compound, space group, system, functional, theoretical energy gap [eV], observed
W2S3Se, -, "two-dimensional structure, biaxial in-plane strain ε = -2%", GFN1-xTB (tight binding), 2.29, -
Sc3InN4, P21/m, -, r²SCAN, 1.22, -
Sr2Pb2O3S, Fmm2, -1.6% biaxial strain in the (001) plane, DFT-LDA, 0.82, -
TaSbO5, "I4mm, No. 107", -, GGA-PBEsol, 1.76, -
Ga2InAlP4, "P3m1, No. 156", "P3m1 ordering, 40% unlike pairs", DFT-LDA, 0.78, -
SnGeSi6, "R3m, No. 160", +1.2% (0001) biaxial strain, B3PW91, 1.07, -
BaTiO3, "Amm2, No. 38", -, GW (G0W0 from PBE), 3.72, "BaTiO3 (tetragonal, P4mm): band gap = 3.26 eV (298 K)"
Mg2Hg4Se3Te3, "P3m1, No. 156", -, HSE03, 0.00, -
Ba3Si6N2O12, "P-3, No. 147", +2% strain applied along the [1-100] axis, GGA-PBE, 4.86, "unstrained Ba3Si6N2O12 (P-3): optical gap = 5.25 eV (powder, Tauc plot with exponent 1/2, diffuse reflectance)"
Fe2CuNi5, "Pmmm, No. 47", -0.5% (001) biaxial strain, RPBE, 0.00, -
Pb2ZrTiO6, "R3m, No. 160", +1% (0001) biaxial strain, HSE03, 3.90, -
Pt3SSe5, "P3m1, No. 156", in the Sn3SSe5 lattice, PW91, 0.45, -
WMo3S8, "Pmm2, No. 25", -, PBE+D3(BJ), 0.78, -
Hf3Si3N8, Imm2, at 4 GPa, GGA-PBEsol, 1.48, -
SrSc2PbO6, P4/mmm, -, HSE, 0.00, -
Y3In5N8, "Cmm2, No. 35", +2.4% (001) biaxial strain, HSE06@PBE, 1.68, -
MoSSe, "P6_3mc, No. 186", -, HSE06@PBE, 1.13, "MoSSe (Janus 1H monolayer, P3m1): optical gap = 1.75 eV (monolayer, 77 K, photoluminescence)"
AlB2N3, "Cm, No. 8", at 2 gigapascals, DFT-LDA, 2.09, -
Ti5TaAl2C4, "P3m1, No. 156", +1.2% (0001) biaxial strain, r²SCAN, 0.00, -
CaHgBr3, "R3c, No. 161", -, GGA-PBEsol, 0.00, -
δ-MoN, "P6_3mc, No. 186", "+2.25% equibiaxial strain in (0001), other strain components zero", GGA-PBE, 0.00, "unstrained MoN (hexagonal, ordered, P63mc): band gap = 0 eV (a metal, no gap)"
InGaAlN3, "P3m1, No. 156", -, HSE06@PBE, 1.87, -
Cs2AgSbCl6, "P4/mmm, No. 123", -, HSE, 0.00, -
Al2O3, "R3m, No. 160", +0.8% strain applied along the [0001] axis, GW (G0W0 from PBE), 6.34, unstrained Al2O3 (phase not stated): band gap = 8.8 eV (direct)